| Compound | Space group | System | Functional | Remark | Result | expt. |
|---|---|---|---|---|---|---|
| Na3K3Sb2AsH3 | #146 | - | hybrid DFT (HSE06) | - | theoretical electronic band gap 1.45 eV | - |
| Pb2O3 | #14 | ε_[100] = +1%, uniaxial | DFT-PBEsol | - | min. optical phonon freq. at Γ (imag. as negative) 40.12 cm-1 | - |
| B1 AlN | - | +2.4% biaxial strain parallel to (001) | r2SCANh | - | theoretical direct gap Eg,dir 6.777 eV | AlN (F-43m): smallest direct gap 5.93 eV (film, spectroscopic ellipsometry) |
| AlW3Nb2 | #166 | - | hybrid DFT (HSE06) | - | min. optical phonon freq. at Γ (imag. as negative) 110.9 cm-1 | - |
| Sc4Ba3O9 | #148 | +3% biaxial strain parallel to (11-20) | DFT-PBEsol | - | atomic volume 14.7 Å^3/atom | - |
| BeHgS2 | I-42d | - | DFT-PBEsol | without LO-TO splitting | highest Γ-point phonon frequency 536 cm-1 | - |
| RbScSe2 | R-3m | - | vdW-DF | - | min. optical phonon freq. at Γ (imag. as negative) 74.26 cm-1 | - |
| AlSc3Mg2O8 | #166 | - | DFT (LDA) | doubtful: it includes the strain energy of another functional's geometry | formation energy from the elements -3.63 eV per atom | - |
| AlMg2NaS4 | #121 | (100) plane strained biaxially by +2.4%, remaining dimensions unchanged | DFT-PBEsol | without LO-TO splitting | highest Γ-point phonon frequency 418 cm-1 | - |
| GaRh2Mn | #225 | uniaxial strain ∥ [001]: +1.5%, transverse dimensions constant | DFT-PBEsol | - | magnetization M 1.02 μB/atom | - |
| KCs2OCl | #123 | - | SevenNet-l3i5 (machine-learned potential) | - | second-order elastic constant C44 5.34 GPa; Hill-averaged Poisson ratio 0.315; polycrystalline longitudinal sound velocity 2.682 km s⁻¹; speed of sound (shear waves, polycrystal) 1.395 km s⁻¹; Debye temperature derived from elastic moduli 140.2 K | - |
| Ta2HfN | #129 | at a pressure of 6 GPa | DFT-PBEsol | - | DOS near EF (about ±0.2 eV) 0.632 states/eV per atom | - |
| SrRuGe3 | I4mm | - | hybrid DFT (HSE06) | doubtful: it includes the strain energy of another functional's geometry | formation energy from the elements -0.42 eV per atom | - |
| BiScO4 | #13 | - | r2SCAN0 | - | theoretical direct gap Eg,dir 3.631 eV | - |
| Ni3In2Ge | P6/mmm | on the lattice of Ni3In2Sn | hybrid DFT (HSE06) | - | DOS near EF (about ±0.2 eV) 0.257 states/eV per atom; degree of spin polarisation around EF 9.19 %; largest atomic spin magnetic moment 0.307 μ_B | - |
| BeCaPH | #156 | - | DFT (r2SCAN) | - | theoretical direct gap Eg,dir 2.547 eV | - |
| InRhRuTi | #216 | - | PET-MAD-S 1.6 (machine-learned potential) | - | polycrystalline longitudinal sound velocity 5.628 km s⁻¹; speed of sound (shear waves, polycrystal) 2.993 km s⁻¹; Debye temperature derived from elastic moduli 400.6 K | - |
| Zr2MgSi | #123 | - | DFT-PBEsol | - | bulk elastic modulus 103 GPa | - |
| rhombohedral WS2 | - | - | DD-RSH-CAM | - | theoretical electronic band gap 1.78 eV | optical gap 2.07 eV (3R) |
| GeS2 | #122 | +2.4% biaxial strain parallel to (110) | HISS | - | theoretical direct gap Eg,dir 4.518 eV; strain-induced change in total energy 4.240 meV per atom; avg. in-plane stress (+ = tension) 1.169 GPa | - |
| Zn3Al | #166 | - | DFT (r2SCAN) | - | atomic volume 14.9 Å^3/atom | - |
| Sc3Cu3SiSe8 | #81 | - | PET-OMAD-S (machine-learned potential) | - | bulk elastic modulus 50 GPa | - |
| Ge2InSbSe5 | #160 | at the lattice parameters of Ge2BiSbSe5 | optB86b-vdW | - | DOS near EF (about ±0.2 eV) 0.149 states/eV per atom | - |
| double perovskite MoMgSr2O6 | #87 | - | HSE12 | - | theoretical electronic band gap 4.07 eV | band gap 2.7 eV (powder, diffuse reflectance) |